First-principles data

We ran r2SCAN meta-GGA on IMnSbSe2 [C2/m] (non-spin-polarized) and found that its lattice constant a is 13.34 Å, its lattice constant b is 3.843 Å, its lattice constant c is 9.380 Å, its density is 6.387 g/cm³ and its mean distance to the nearest neighbour is 2.547 Å. When IMnSbSe2 (C2/m) is measured, a = 13.319, b = 4.036, c = 10.105 Å (153 K, X-ray diffraction, on the paper's own axes).